Calculated properties

ZrMo2Se2Te4 (space group P3m1) by rVV10 => E_f -0.49 eV atom⁻¹
Co3IrSb4Ti4 (space group P-43m, cubic) by HSE06 hybrid DFT => theoretical density 8.505 g/cm3, ⟨d_NN⟩ 2.537 Å, unit-cell parameter a 5.892 Å, ⟨d_NN⟩ (Sb site, 10-fold coordination) 2.788 Å
C18H10Cl2N2O4 (space group P21/c), at 6 GPa by PET-MAD-S 1.6+D3(BJ) (machine-learned potential) => volume per atom 8.3 Å³/atom [experiment: C18H10Cl2N2O4 (P21/c) at ambient pressure: volume = 10.73 Å³/atom (300 K, diffraction)]
GeHf3Si2V3 (space group P-62m, hexagonal) by LAK (remark: doubtful: it includes the strain energy of another functional's geometry) => E_f -0.22 eV atom⁻¹
wolframite-type MoNiO4, +1.6% uniaxial deformation along [010], cell otherwise fixed by PBEsol+U => magnetic moment 0.33 μ_B/atom
KSrBi (space group P4/nmm) by r2SCAN meta-GGA => computed E_gap 1.13 eV
AuSbTe2 (space group Cmmm, orthorhombic) by DFT (PBEsol) (remark: without LO-TO splitting) => highest optical phonon frequency at Γ 165 cm⁻¹
AuBaMg (space group P-62m, hexagonal), -1.5% [11-20] uniaxial strain by DFT (PBEsol) => strain energy per atom 0.530 meV/atom, uniaxial tensile stress (negative in compression) -0.371 GPa
AuNi9Sn2 (space group P-3m1, trigonal) by MACE-MPA-0 (machine-learned potential) => lowest zone-centre optic mode frequency (negative when imaginary) 41.97 cm⁻¹
rock-salt InP, under biaxial strain of -1.5% in the (001) plane by HSE06 hybrid DFT => N(E) within ~0.2 eV of E_F 0.400 states/eV per atom, average Fermi velocity 8.277 10⁵ m/s, strain energy per atom 4.484 meV/atom, avg. in-plane stress (+ = tension) -2.620 GPa
Ba3CaO9Si2 (space group P-3m1, trigonal) by DFT (PBEsol) => volume per atom 12.6 Å³/atom
Au2Ga3Zn (space group P4_2/mcm, tetragonal) by r2SCAN+SOC => computed E_gap 0.00 eV
Mg2PbS4Zn (space group P3m1, trigonal) by DD-r2SCANH => computed minimum direct band gap 2.797 eV
TaMo2 (space group P63/mmc) by MACE-MPA-0 (machine-learned potential) => E_f 0.04 eV atom⁻¹
GeTaY (space group I4/mmm, tetragonal), same cell size and shape as YZrGe by MS2 => N(E) within ~0.2 eV of E_F 0.979 states/eV per atom
BiPd5Zn (space group P4/mmm, tetragonal) by AM05 (remark: doubtful: it includes the strain energy of another functional's geometry) => E_f -0.28 eV atom⁻¹
hexagonal ZrO (space group P-62m), at 20 GPa by mBEEF => N(E) within ~0.2 eV of E_F 0.024 states/eV per atom
CdMoN2 (space group P6_3mc, hexagonal), -0.5% [0001] uniaxial strain by r2SCAN meta-GGA => N(E) within ~0.2 eV of E_F 0.137 states/eV per atom, strain energy per atom 0.376 meV/atom, uniaxial tensile stress (negative in compression) -2.011 GPa
CrGa2 (space group P6/mmm, hexagonal) by DFT-LDA (remark: doubtful: it relaxed to a cell whose proportions differ from the given one's by over 8%) => incompressibility 161 GPa
Si2Y (space group P6/mmm, hexagonal) by HSE06 hybrid DFT => N(E) within ~0.2 eV of E_F 0.551 states/eV per atom, average Fermi velocity 7.437 10⁵ m/s
Re3S4Se2 (space group P3m1) by DFT-LDA => N(E) within ~0.2 eV of E_F 0.980 states/eV per atom
cubic Laves phase Co2Ta by vdW-DF-cx => N(E) within ~0.2 eV of E_F 1.639 states/eV per atom, maximum local spin moment 0.004 μ_B
MoPd5Si4 (space group P4/mmm, tetragonal) by r2SCAN meta-GGA => volume per atom 14.1 Å³/atom
MnNd2ReSn2 (space group P-4m2, tetragonal) by MVS => N(E) within ~0.2 eV of E_F 1.028 states/eV per atom, spin polarisation in the vicinity of the Fermi level 31.33 %, maximum local spin moment 3.766 μ_B